At the PBE+D3(BJ) level, WReSe4 in P-6m2 (at 0.5 GPa) (remark: doubtful) shows a lattice constant c of 12.61 Å.

According to PBEsol, In3NPAs in P3m1 has a volume of 22.7 Å³ per atom.

At the PBEsol level, orthorhombic Al3Ni5 in Cmmm (remark: doubtful: the k-mesh, or the interpolation on it, may be too coarse) shows a density of states within about 0.2 eV of the Fermi level of 0.475 states/eV per atom.

According to PBE+D4, rhombohedral HgKBr3 in R-3c (remark: doubtful: the gap is so narrow that the bands may be inverted) has a hole mass (harmonic mean over directions) of 0.654 m_e.

At the LDA level, Ga2Al3As5 in C2 shows a theoretical smallest direct gap of 1.406 eV.

According to SevenNet-0 (machine-learned potential), a nanosheet of GeSb2S4 has a lowest optical phonon at the zone centre (negative if imaginary) of 24.89 cm⁻¹.

According to PBEsol, orthorhombic Ru2CaSrO6 in Amm2 (uniaxial [010] strain of -2%) has a longest distance from O to its first shell of neighbours of 2.014 Å and a mean transverse strain of 0.506 %.

According to optB88-vdW, PbSi2N4 in P21/m has a volume of 13.3 Å³ per atom.

At the PBE level, orthorhombic ordered Ge0.5Si0.5O2 in Cmmm (biaxial ε∥ = -0.75%, (001) plane) shows a volume of 8.8 Å³ per atom.

At the PET-OMat-S (machine-learned potential) level, trigonal ordered W0.5Mo0.5N in P-3m1 (uniaxial [0001] strain of +1%) shows a volume of 10.2 Å³ per atom.

According to PBE, orthorhombic PtVCa in Pbcm has a formation energy of -0.37 eV per atom.

According to LAK, monoclinic magnesium titanium trioxide in C2/c (remark: doubtful) has an electron effective mass of 3.21 electron masses.

At the r2SCAN level, trigonal CrAu2ScO4 in P-3m1 shows a magnetic moment of 0.37 μB per atom.

At the PBE level, rock-salt hafnium monoboride in Fm-3m shows a volume of 14.2 Å³ per atom.

According to AM05, hexagonal Hf5Ge3 in P63/mcm has a density of states within about 0.4 eV of the Fermi level of 0.493 states/eV per atom.

According to LDA (VWN), lonsdaleite (C) in P63/mmc (at 6 GPa) has a hole mass (harmonic mean over directions) of 0.462 m_e. Measurements on C (diamond, Fd-3m) find a hole mass of 1.1 m_e (single crystal, effective mass from Hall data, natural p-type, Hall measurements).

According to PBE, monoclinic PbSn4Ge3 in Pm has a density of states within about 0.2 eV of the Fermi level of 0.101 states/eV per atom.

At the r2SCAN level, Ag2AuAl in P3m1 (at 2.5 GPa) shows a density of states within about 0.2 eV of the Fermi level of 0.181 states/eV per atom and a mean Fermi velocity of 11.51 10⁵ m/s.

According to MACE-MPA-0 (machine-learned potential), triclinic TiInScSiO7 in P1 has a formation energy of -2.92 eV per atom.

At the PBEsol level, orthorhombic ordered ZnSe0.5Te0.5 in Pmn21 (ordered Pm structure with 50% unlike-atom pairs) shows an energy relative to the P3m1 order of -7.431 meV/atom.

At the PBE level, tetragonal ReAgS4 in I41/amd shows a hole mass (harmonic mean over directions) of 1.951 m_e.

According to PBE, monoclinic Ga2InScO6 in Cm has a formation energy of -2.11 eV per atom.

According to vdW-DF, hexagonal boron monoarsenide in P63/mmc (uniaxial [11-20] strain of +4.5%) has a theoretical band gap of 0.35 eV. As measured, unstrained BAs (cubic (zinc blende), F-43m) has a band gap of 1.82 eV (single crystal, 300 K, UV-visible absorption).

According to PBE, orthorhombic GaAl7P4As4 in Pmm2 has a hole mass (harmonic mean over directions) of 0.267 m_e.